Simulation summary

1. C₅H₄NBr₃ (C2/m): r²SCAN+rVV10 nearest neighbours (H–N) 1.05 Å, nearest neighbours (C–H) 1.08 Å, nearest neighbours (C–C) 1.38 Å, nearest neighbours (C–Br) 1.88 Å, nearest neighbours (H–Br) 2.14 Å
2. LaGaGe₂O₇ (P2₁/c): r2SCAN distance to the next valence band 0.00 eV
3. RbLiCrO₄ (P31c): r2SCAN distance to the next valence band 0.00 eV
4. La₂Ni₄InGa₃ (P4̄m2): r2SCAN volume 18 Å³/atom
5. Ti₄CuAg (P4/mmm): r2SCAN interband ε2 (3 eV) 12, interband ε2 (5 eV) 6.1
6. Cu₂MgSiTe₄ (I4̄2m): r²SCAN+rVV10 distance to the next valence band 0.00 eV
7. 2-manganese tetraphosphide: r2SCAN hole mass (at 36° from a) 0.88 m_e, hole mass (at 41° from c) 1.5 m_e, hole mass (at 18° from the normal to the ab plane) 3.5 m_e
8. CaAuGaAl (Cmc21): r2SCAN elastic constant (C44) 51.8 GPa, elastic constant (C55) 69.5 GPa, elastic constant (C66) 40.5 GPa
9. beta-nickel(II) oxalate: GW (G0W0@r²SCAN) calculated band gap 5.4 eV
10. CuMnS₂ (P4̄m2): HSE06 calculated gap of one spin 3.28 eV
11. magnesium germanium nitride (Cm): HSE06 calculated least direct gap 2.79 eV, calculated band gap with spin-orbit coupling 2.76 eV; vs expt.: MgGeN2 (Pna21): band gap = 4.28 eV (film, optical transmittance)
12. C9H15N9OZn (Cc): r²SCAN+rVV10 bulk over shear modulus 3.62, longitudinal sound speed 4.21 km/s, transverse sound speed 1.89 km/s, mean sound speed 2.13 km/s, Debye temperature 302 K, minimum lattice thermal conductivity 1.0 W/(m K)
13. C₆H₁₂N₂O₈S₃Zn (P2₁): r²SCAN+SOC valence spin splitting 2 meV, conduction spin splitting 2 meV
14. La₅Sn (C2/m): r2SCAN nearest neighbours (La–La) 3.32 Å, nearest neighbours (La–Sn) 3.47 Å
15. C₁₀H₂₀N₂NiS₄ (P2₁/c): r²SCAN+rVV10 electron mass (at 29° from the normal to the bc plane) 10 m_e, electron mass (along b) 22 m_e
16. LaSn (Cmcm): r2SCAN nearest neighbours (Sn–Sn) 3.04 Å, nearest neighbours (La–Sn) 3.33 Å
17. RbTi₂Br₆ (C2/m): r²SCAN+U+rVV10 site moments (Ti) 1.26 μB
18. ScRu₄Sn₆ (I4̄2m): r2SCAN unscreened plasma energy of free electrons 1.46 eV, least unscreened plasma energy over polarisations 1.36 eV, lowest plasmon 16.23 eV, sunlight absorbed by an opaque piece 53 %, daylight through a 10 nm film 26 %, width of hyperbolic range 0.00 eV
19. Au₃Sb₂F₁₈ (P2₁/c): r²SCAN+rVV10 bulk over shear modulus 2.71, longitudinal sound speed 2.68 km/s, transverse sound speed 1.33 km/s, mean sound speed 1.50 km/s, Debye temperature 185 K, minimum lattice thermal conductivity 0.51 W/(m K)
20. Ca₃Rh₂H (C2/c): r2SCAN states at the Fermi level per eV per atom of its element (Ca 3d) 0.15, states at the Fermi level per eV per atom of its element (Rh 4d) 0.18, states at the Fermi level per eV per atom of its element (H 1s) 0.008
21. strontium hydroxide iodide (C2/m): r2SCAN quadrupole coupling size (O) 8.02 MHz, highest NQR line (O) 2.40 MHz, field gradient Vzz (H) 4.47 ×10²¹ V/m², field gradient's asymmetry (H) 0.01, quadrupole coupling size (H) 0.309 MHz, highest NQR line (H) 0.232 MHz
22. ZrPd₂Pt (Cmcm): r2SCAN colour CIELAB (L*) 81, colour CIELAB (a*) -5, colour CIELAB (b*) 1, colour CIELAB (C*) 5
23. SrPaF₆ (Fm3̄m): HSE06 calculated least direct gap 3.32 eV
24. FeZn₇ (Fm3̄m): r2SCAN permittivity at 633 nm (ε1) -9.0, permittivity at 633 nm (ε2) 25
25. NiPd₃Te₈ (C2/m): r²SCAN+rVV10 energy of formation -0.3 eV/atom
26. CsCrPuO6 (Imma): r2SCAN site moments (Cr) 1.59 μB, site moments (Pu) 1.40 μB
27. TlAc(PO₄)₂ (R3̄): r2SCAN energy of formation -2.5 eV/atom
28. Li2Tm3Ge3 (Cmcm): r2SCAN net moment without 4f moments 0.93 μB per formula unit, magnetisation without 4f moments 0.068 T, spin polarisation at Fermi level percent without 4f moments 22
29. LiLa₂Al₃ (R3̄m): r2SCAN energy of formation -0.4 eV/atom
30. Sr₃PdCu₃ (C2/m): r2SCAN plasma frequency 3.08 eV, rms Fermi velocity 4.77 ×10⁵ m/s, resistivity times mean free path 26.3 ×10⁻¹⁶ Ω m², lowest plasma frequency 2.64 eV, highest plasma frequency 3.52 eV, resistivity times mean free path along best axis 20.4 ×10⁻¹⁶ Ω m²
31. Ti₃NbC₂As₂ (P3m1): r2SCAN plasma frequency 3.05 eV, rms Fermi velocity 2.92 ×10⁵ m/s, resistivity times mean free path 16.7 ×10⁻¹⁶ Ω m²
32. RhAgSn₄ (I4/mcm): r2SCAN states at the Fermi level per eV per atom of its element (Rh 4d) 0.43, states at the Fermi level per eV per atom of its element (Ag 4d) 0.053, states at the Fermi level per eV per atom of its element (Sn 5s) 0.091, states at the Fermi level per eV per atom of its element (Sn 5p) 0.22